How well do first-principles methods describe L12 MgAg3?

Volume: calculated: PET-MAD-S 1.6 (machine-learned potential) 17.6 Å³/atom; GGA-PBEsol 16.97 Å³/atom; revPBE 18.68 Å³/atom; rev-vdW-DF2 17.43 Å³/atom; GGA-PBE 18.01 Å³/atom; HSE 17.9 Å³/atom; r²SCAN 17.46 Å³/atom; SevenNet-0 (machine-learned potential) 18.15 Å³/atom; DFT-LDA 16.3 Å³/atom; SCAN 17.07 Å³/atom; vdW-DF3-opt1 17.17 Å³/atom; AM05 17.27 Å³/atom; EAM (force field) 18.17 Å³/atom; r2SCAN+rVV10 17.22 Å³/atom | lab: 17.34 Å³/atom (diffraction)
Lattice constant a: calculated: r²SCAN 4.119 Å; GGA-PBEsol 4.079 Å; GGA-PBE 4.161 Å | lab: 4.109 Å (diffraction)